First-principles data

Formula	Symmetry	Method	Remark	Volume [Å^3/atom]	experiment
hcp Sc	-	rVV10	-	24	volume = 25.00 Å³/atom (diffraction)
Na2Zn3(SeO3)4	C2/c	revPBE	-	17	volume = 14.16 Å³/atom (293 K, diffraction)
rock-salt TiC	Fm-3m	revPBE+D3	-	10	volume = 10.13 Å³/atom (diffraction)
TiS3	P21/m	r²SCAN-L	-	19	volume = 18.12 Å³/atom (293 K, diffraction)
eitelite Na2Mg(CO3)2	-	RPBE	-	12	volume = 10.52 Å³/atom (diffraction)
erlichmanite (OsS2)	-	PET-MAD (a learned potential that was trained on r²SCAN), at its own relaxed structure and not DFT's	-	15	volume = 14.79 Å³/atom (diffraction)
Ag2CrO4	Pnma	r2SCAN	-	14	volume = 13.99 Å³/atom (diffraction)
orthorhombic CaSnO3	-	revPBE	-	13	volume = 12.42 Å³/atom (diffraction)
beta-LiAl	-	r2SCAN	-	16	-
LuNiC2	Amm2	r2SCAN	-	11	-
In4Te3	Pnnm	r²SCAN+D3	-	32	volume = 31.62 Å³/atom (diffraction)
kagome-staircase Ni3V2O8	-	PBE+D3	D3 may have made this false	11	volume = 10.74 Å³/atom (diffraction)
CaFe4Sb12	Im-3	PBEsol	-	22	-
Ba3NiSb2O9	P6_3mc	r²SCAN+U	-	14	volume = 14.15 Å³/atom (diffraction)
gamma′-Ni3Al	Pm-3m	LDA	-	11	-
FeBr2	P-3m1	r²SCAN+U+rVV10	-	26	volume = 25.63 Å³/atom (293 K, diffraction)